First-principles data

Fe2Ir2O7 (Fd-3m) was studied in r2SCAN (remark: not the ground state), where its volume per atom equals 10.4 Å³ per atom.

Within HSE06, Sc6Zr3SO2 (C2/m) is found to have a volume per atom of 19.0 Å³ per atom.

Within PBEsol, ScHf2Zn3 (P4/mmm) is found to have a volume per atom of 17.5 Å³ per atom.

Ni3InAl2 (P4/mmm) was studied in MACE-MPA-0 (machine-learned potential), where its volume per atom equals 13.2 Å³ per atom.

CaLa2Ag5Au (Amm2) was studied in PBEsol, where its volume per atom equals 23.1 Å³ per atom.

Within HSE06, Pd6Te5S (R32) is found to have a volume per atom of 20.5 Å³ per atom.

UAsS (I4/mmm) was studied in PBEsol, where its volume per atom equals 19.1 Å³ per atom. Measurements on UAsS (P4/nmm) find a volume of 20.41 Å³/atom (diffraction).

pyrite-type GeN2 was studied in MS-B86bl, where its volume per atom equals 8.6 Å³ per atom.

La4PS3 (I4/mmm) was studied in SevenNet-l3i5 (machine-learned potential), where its volume per atom equals 26.0 Å³ per atom.

Within rev-vdW-DF2, Hf2PtS2Te2Se2 (Cm) is found to have a volume per atom of 25.2 Å³ per atom.

Li2PdBr6 (P-31m) was studied in r²SCAN+D3(BJ), where its volume per atom equals 25.3 Å³ per atom.

K2BC3N3 (Fdd2) was studied in HSE06, where its volume per atom equals 18.3 Å³ per atom.

SrYAgSe3 (P2_1/m) was studied in PBEsol, where its volume per atom equals 25.3 Å³ per atom.

SrAl2Po4 (I422) was studied in PBEsol, where its volume per atom equals 34.4 Å³ per atom.

Within MS-B86bl, TaNb2Si2 (P4/mbm) is found to have a volume per atom of 15.7 Å³ per atom.

BaScAgS2Se (Cmcm) was studied in PBEsol, where its volume per atom equals 23.0 Å³ per atom.

CdSnF6 (P4/mmm) was studied in r2SCAN, where its volume per atom equals 19.2 Å³ per atom. Experimentally, CdSnF6 (R-3) has a volume of 15.06 Å³/atom (diffraction).

Within r²SCAN+D3(BJ), ZrSSe (Pmn2_1) is found to have a volume per atom of 24.6 Å³ per atom.

Al4GaN3As2 (P1) was studied in MS-PBEl, where its volume per atom equals 14.8 Å³ per atom.

Tl2TaCl6 (P-3m1) was studied in PET-OMat-S (machine-learned potential), where its volume per atom equals 31.0 Å³ per atom.

orthorhombic InS (Pnnm) was studied in r2SCAN, where its volume per atom equals 24.8 Å³ per atom. Measurements on InS (Pnnm) find a volume of 23.29 Å³/atom (diffraction).

SrAgCu (I-4m2) was studied in r2SCAN, where its volume per atom equals 24.6 Å³ per atom.

Within r2SCAN, Rh2PdSi2 (P4/mbm) is found to have a volume per atom of 13.4 Å³ per atom.

Sc3SnO (P4/mbm) was studied in r²SCAN+rVV10, where its volume per atom equals 17.5 Å³ per atom.

Within PET-OMAD-S (machine-learned potential), ZrAlMoN3 (I4mm) is found to have a volume per atom of 10.1 Å³ per atom.

Al4P2BiAs (I-4) was studied in PET-MAD-S 1.6 (machine-learned potential), where its volume per atom equals 23.6 Å³ per atom.

Within PBEsol, Sr2AlGeAs (P21/m) is found to have a volume per atom of 28.7 Å³ per atom.

Within r2SCAN, Sr4Mg3 (I4/mmm) is found to have a volume per atom of 40.2 Å³ per atom.

CsAuTeSe2 (C2/c) was studied in r2SCAN, where its volume per atom equals 35.4 Å³ per atom.

Ta2NbW2Mo (I4mm) was studied in N12, where its volume per atom equals 16.5 Å³ per atom.

Cd2Hf2Pt3 (Cm) was studied in r2SCAN, where its volume per atom equals 19.1 Å³ per atom.

Within MACE-MPA-0 (machine-learned potential), SnTe (P63/mmc) is found to have a volume per atom of 33.1 Å³ per atom. In experiments on SnTe (Fm-3m), the volume is 31.55 Å³/atom (diffraction).